Benchmark for Pr2SnS5 (Pbam)

Volume. Calculations give 22.41 Å³/atom with DFT-r2SCAN and 22.6 Å³/atom with DFT-PBE. In the lab it is 21.63 Å³/atom (293 K, diffraction).

Density. Calculations give 5.15 g/cm³ with DFT-PBE and 5.19 g/cm³ with DFT-r2SCAN. Experiment gives 5.382 g/cm³ (orthorhombic, from X-ray cell).